Computed values

## romarchite (SnO)
vdW-DF results
remark: doubtful: it relaxed to a cell whose proportions differ from the given one's by over 8%
V/N: 21.5 A^3/atom
lab value: volume 17.46 Å³/atom (diffraction)

## Si₂GeC (P4̄m2, no. 115)
DFT (PBE) results
V/N: 15.4 A^3/atom

## TlBS₃ (P2₁/c, no. 14), Si substitutional on Tl, 25% Si
HSEsol results
calculated largest gap near EF: 1.126 eV
calculated E_LUMO − E_HOMO: 1.126 eV
M_tot per cell: 1 μB
maximum local spin moment: 0.240 μB

## SrCa₂F₆, (110) slab, about 10 Å thick ({111} on the underlying cubic axes), with Cl for the outermost F
DFT (PBEsol) results
calculated bandgap: 5.33 eV

## AlGaCO (Pm)
r2SCAN+D3(BJ) results
remark: doubtful: it includes the strain energy of another functional's geometry
alloy formation enthalpy from the R3m parent compounds Ga₂CO and Al₂CO: -12.16 meV per atom

## ordered SnSe₀.₅S₁.₅ (P3̄m1, no. 164), 2D slab, 1 layer
PBE+D3(BJ) results
electron affinity χ: 5.23 eV

## ordered Hf₀.₂₅Zr₀.₅Ti₀.₂₅O₂ (Pm, no. 6), neutral H at an interstitial site, 24-atom cell, from the pure elements
DFT-LDA results
remark: doubtful: it includes the strain energy of another functional's geometry
E_f: 0.78 eV

## ordered In₀.₄Ga₀.₄Al₀.₂P(010) surface (Imm2, no. 44), 4.0 Å film
DFT (PBEsol) results
average nearest-neighbour interatomic distance: 2.336 Å
separation of the film's two opposite outermost atomic planes: 4.826 Å
shortest interatomic distance d_min: 2.281 Å